1. orthorhombic ordered Hf0.75Zr0.25O2 (space group Pmm2, orthorhombic), Y substituting for Hf (Y_Hf) (site 1 of 2), 1 in 6: LDA (remark: doubtful) substitution energy E_sub 2.6 eV
2. monoclinic ordered HfSi0.5Ge0.5Te4 (space group Cm, monoclinic): PBE+D3(BJ) mean atomic volume 28 Å^3/atom
3. cubic rubidium silicofluoride (Rb2SiF6) (space group Fm-3m, cubic), (110) facet, 6.1 Å film: r2SCAN E_surf 0.2 J/m2
4. monoclinic AlAs2Br2Nb (space group Pm, monoclinic): PBE+D3(BJ) (remark: doubtful: the gap is so narrow that the bands may be inverted) electron effective mass 0.49 m_0
5. monoclinic NbS4Se2W2 (space group Cm, monoclinic): r2SCAN+D3(BJ) lattice parameter along the a axis 12.47 Å, length of lattice vector b 3.274 Å, c 9.796 Å
6. nickel monoaluminide (NiAl), (110) film, about 8 Å thick, with Si for the outermost Al: PBEsol nearest-neighbor distance averaged over all atoms 2.410 Å, separation of the outermost nuclei along the surface normal 5.953 Å, minimum distance d_min from a substitution site to any atom in the rest of the slab 2.382 Å
7. monoclinic GeSi3TiV (space group C2, monoclinic), (100) facet, 6.2 Å film: PBEsol density of states N(E) averaged over approximately EF ± 0.2 eV 0.692 states/eV per atom
8. rhombohedral BiSbSnTe4 (space group R3m, rhombohedral), sheet, 2 layers: PBE (remark: doubtful) ionisation energy 4.8 eV
9. CuZn (space group R-3m), (11-20) surface, 3.9 Å film: PBE+D3 E_vac − EF 4.0 eV
10. Al2GeSiO7 (space group Cm), (010) surface, 11.8 Å film: PBEsol calculated direct band gap 3.021 eV
11. tetragonal iron hemiboride (Fe2B) (space group I4/mcm, tetragonal), Mn substituting for Fe (Mn_Fe), 25% Mn: PBEsol (remark: doubtful) net μ_spin per cell 5.396 μB
12. TaNbO5 (space group Cm), (010) surface, 3.8 Å film: PBEsol E_surf 0.6 J/m2
13. L12 AuCu3 (space group Pm-3m, cubic), (111) facet, 6.6 Å film: EAM (force field) E_surf 1.3 J/m2
14. D019 Fe3Ga, (0001) facet, 4.1 Å film: PBE (remark: doubtful: it includes the strain energy of another functional's geometry) E_surf 2.1 J/m2
15. α-GeTe (space group R3m), (11-20) surface, 10.4 Å film: PBE calculated energy band gap 0.6 eV; vs experiment: bulk GeTe (R3m): optical gap = 0.8 eV (crystalline, approximate absorption edge, probably Burstein-shifted above the true gap)
16. trigonal CMo2N2Nb (space group P3m1, trigonal), neutral N self-interstitial (N_i), 24-atom cell, from the pure elements: PET-MAD-S 1.6 (machine-learned potential) ΔEf 3.0 eV
17. Cs5Sr2Bi2Sb (space group I4mm): PBE calculated energy band gap 0.0 eV
18. trigonal ordered Hf0.75Zr0.25Se2 (space group P-3m1, trigonal): PBE+D3(BJ) lattice parameter along the a axis 7.443 Å, c 6.067 Å, calculated density 7.179 g cm⁻³, nearest-neighbor distance averaged over all atoms 2.668 Å, mean interlayer spacing ⟨d⟩ 6.067 Å
19. hexagonal N2NbV (space group P-6, hexagonal): PET-OMat-S (machine-learned potential) polycrystalline shear modulus in the Voigt-Reuss-Hill approximation 149.1 GPa, E_Hill 382.5 GPa, elastic tensor component C11 465.9 GPa, elastic tensor component C12 226.8 GPa, elastic tensor component C13 169.2 GPa, elastic tensor component C33 581.7 GPa
20. trigonal Cd3S2Se (space group P-3m1, trigonal), (11-20) facet, 3.9 Å film: r2SCAN calculated energy band gap 1.4 eV
21. Pd (space group Fm-3m): MACE-MPA-0 (machine-learned potential) mean atomic volume 16 Å^3/atom; vs experiment: volume = 14.71 Å³/atom (diffraction)
22. monoclinic AsPSnZn (space group Cc, monoclinic), (010) facet, 8.1 Å film: r2SCAN+rVV10 EA 4.5 eV
23. magnesium monoxide (MgO), (001) facet, 8.4 Å film: rSCAN EA 1.3 eV; vs experiment: MgO (Fm-3m): electron affinity = 0.85 eV
24. monoclinic Au3Pt (space group C2/m, monoclinic): SevenNet-l3i5 (machine-learned potential) mean atomic volume 17 Å^3/atom
25. antifluorite dimagnesium stannide (space group Fm-3m, cubic), (111) facet, 7.9 Å film: PBEsol (remark: doubtful: it includes the strain energy of another functional's geometry) E_surf 0.5 J/m2
26. 1T-lithium titanium disulfide (space group P-3m1, trigonal), (10-10) facet, 8.8 Å film: PBE density of states N(E) averaged over approximately EF ± 0.2 eV 0.445 states/eV per atom
27. trigonal Mg2O3Zn (space group P-3m1, trigonal), (10-10) facet, 7.7 Å film: PBEsol (remark: doubtful: it includes the strain energy of another functional's geometry) E_surf 3.1 J/m2
28. trigonal Cd2Cl6Zn (space group P-3m1, trigonal): HSE06 calculated widest gap in the density of states around EF 5.113 eV, calculated E_LUMO − E_HOMO 5.113 eV
29. Mg4ZnO5 (space group Immm), (001) surface, 22.4 Å film: PBEsol EA 2.7 eV
30. CuPt-ordered Ga2PAs (space group R3m): WC (remark: doubtful: it includes the strain energy of another functional's geometry) heat of formation -0.3 eV per atom
31. Ge2HSi2, sheet, with Cl for the outermost H: r2SCAN EA 5.4 eV
32. SnGeO2 (space group P4/nmm), F substituting for O (next to 4 Ge), 1 in 16: SevenNet-0 (machine-learned potential) (remark: doubtful: it includes the strain energy of another functional's geometry) substitution energy E_sub -0.3 eV